Q: What does r²SCAN give for monoclinic RbIBr [C2/m, no. 12]?
A: The volume per atom is 45.8 Å3/atom.

Q: What does GGA-PBEsol give for monoclinic BaW2Se6 [C2/m, no. 12]?
A: The volume per atom is 27.5 Å3/atom.

Q: What does SCAN+rVV10 give for tetragonal Li2TlGaTe4 [I-4, no. 82]?
A: The volume per atom is 31.3 Å3/atom.

Task: estimate the r²SCAN result for orthorhombic HfNbN [Cmmm, no. 65].
Answer: volume per atom 14.5 Å3/atom

Task: estimate the SG4 result for In3Al3Sb2As4 [P3m1].
Answer: volume per atom 27.5 Å3/atom

Task: estimate the GGA-PBEsol result for ZnZrF6 [R-3] (+0.8% uniaxial strain along [0001]).
Answer: volume per atom 16.2 Å3/atom

Task: estimate the GGA-PBEsol result for orthorhombic NbHfTaC3 [Imm2, no. 44].
Answer: volume per atom 11.3 Å3/atom

Q: What does r²SCAN give for cubic NbPtNi4 [F-43m, no. 216]?
A: The volume per atom is 12.1 Å3/atom.

Task: estimate the SevenNet-l3i5 (machine-learned potential) result for trigonal Pt3AuInSn [P3m1, no. 156].
Answer: volume per atom 17.9 Å3/atom

Q: What does PET-OMAD-S (machine-learned potential) give for HfZrO4 [Pmn21] (+1.5% uniaxial strain along [100])?
A: The volume per atom is 9.9 Å3/atom.

Q: What does PET-MAD-S 1.6 (machine-learned potential) give for baddeleyite-type NbNO [P21/c]?
A: The volume per atom is 10.8 Å3/atom.
When it is measured, the volume is 10.65 Å³/atom (diffraction).

Q: What does rVV10 give for Nb4N2SnS [P-6m2]?
A: The volume per atom is 15.2 Å3/atom.

Task: estimate the rVV10 result for orthorhombic SrClI [Pnma, no. 62].
Answer: volume per atom 31.1 Å3/atom

Task: estimate the BLYP result for cubic CaMg2La [Fm-3m, no. 225].
Answer: volume per atom 32.1 Å3/atom

Q: What does GGA-PBEsol give for Co5IrNi2Si4 [I-42m]?
A: The volume per atom is 12.2 Å3/atom.

Q: What does PET-OMat-S (machine-learned potential) give for tetragonal ordered SrMg0.5Zn0.5 [P4/mmm, no. 123]?
A: The volume per atom is 33.1 Å3/atom.

Q: What does r²SCAN+rVV10 give for cubic RbTcF6 [Fm-3m, no. 225]?
A: The volume per atom is 25.0 Å3/atom.

Task: estimate the r²SCAN result for trigonal Al3PAs2 [P3m1, no. 156] ((0001) biaxial strain, ε = +0.8%).
Answer: volume per atom 22.3 Å3/atom

Q: What does DFT-LDA give for Al5N2P3 [R3m]?
A: The volume per atom is 15.8 Å3/atom.

Task: estimate the HSE result for Pb4Ta2O9 [P63/m].
Answer: volume per atom 16.3 Å3/atom

Q: What does r²SCAN give for HfZrMn4 [F-43m] (remark: doubtful)?
A: The volume per atom is 14.5 Å3/atom.

Q: What does PET-OMat-S (machine-learned potential) give for CaAl2Si2-type BaCd2As2 (at 1 gigapascals)?
A: The volume per atom is 27.9 Å3/atom.

Task: estimate the OFR2 result for hexagonal Zr3Ir2PdAl3 [P-62m, no. 189].
Answer: volume per atom 17.2 Å3/atom

Task: estimate the mBEEF result for tetragonal LaAuGa2Al4 [P4/mmm, no. 123].
Answer: volume per atom 19.3 Å3/atom